Ta2Se (P4/nmm), sheet, 1 layer by DFT (LDA) → theoretical band gap 0.00 eV; vs experimental value: bulk Ta2Se (P4/nmm): band gap 0 eV (a metal, no gap)
Ge7Si2C3 (Cm), neutral Si vacancy (site 2 of 2), 36-atom cell by GFN1-xTB (tight binding) → density of states within about 0.4 eV of the Fermi energy 0.235 states/eV per atom
MoNbS2Se2 (C2/m, #12), atomically thin sheet, 1 layer by MS1 → density of states within about 0.2 eV of the Fermi energy 0.490 states/eV per atom
Zn3Se2Te (I-4m2), Bi substituting for Se, 1 in 10 by DFT (r2SCAN) → total magnetic moment per cell 0.946 μB, largest local magnetic moment (spin contribution) 0.216 μB
InNiTiZn (F-43m, #216) by DFT (r2SCAN) → cell volume per atom 15.1 Å3/atom
AlCo8Nb2Ti (Fmm2, #42) by DFT-PBEsol → cell volume per atom 11.7 Å3/atom
CrIr (P-6m2, #187), (11-20)-oriented surface, 4.0 Å film by DFT-PBEsol → magnetic moment per atom 0.13 μB/atom
Y2CI2 (P-3m1), neutral Y vacancy, 45-atom cell by DFT (LDA) (remark: doubtful: the moment doesn't fit the electron count, so bands are partly filled on this k-mesh) → total magnetic moment per cell 2.008 μB, largest local magnetic moment (spin contribution) 0.235 μB
As2BaLi4 (R-3m, #166), (11-20)-oriented surface, 11.1 Å film by rev-vdW-DF2 → EA 2.99 eV
Sr2SnO4 (strontium orthostannate) (P4_2/ncm, #138), Ru_Sn center, 1 in 4 by TASK → total magnetic moment per cell 2 μB, largest local magnetic moment (spin contribution) 1.536 μB
V3Ru (Fm-3m), (110) surface, 8.4 Å film by hybrid DFT (HSE06) (remark: doubtful: it includes the strain energy of another functional's geometry) → surface energy per unit area 3.13 J/m2
La2S3 (lanthanum sesquisulfide) (C2/m, #12), (010)-oriented surface, 6.3 Å film by HISS → valence band maximum below the vacuum level 5.74 eV